Simulation summary

Compound  Symmetry  Case  Theory  Atomic volume [Å^3/atom]  measured
NiCoSi  P63/mmc, No. 194  -  SevenNet-l3i5 (machine-learned potential)  10.9  -
4H-SiC  -  initial space group P63mc, form 1  non-SCC DFTB (tight binding)  10.5  SiC (R3m): volume = 10.35 Å³/atom (diffraction)
B2 AlRu  -  -  r²SCAN-L  13.4  volume = 13.39 Å³/atom (diffraction)
orthorhombic In2Ba2O5  -  -  PBEsol  16.8  volume = 16.97 Å³/atom (diffraction)
Ti2SrEuO6  I-42m, No. 121  P = 4 GPa  PBEsol  11.4  -
Ti  P6/mmm  -  HSE12s  16.9  Ti (P63/mmc): volume = 17.66 Å³/atom (diffraction)
Ga4B2As5Sb  P3m1  -  SevenNet-0 (machine-learned potential)  20.7  -
NiLaO2  P4/mmm, No. 123  P = 10 GPa  MACE-MPA-0 (machine-learned potential)  12.5  -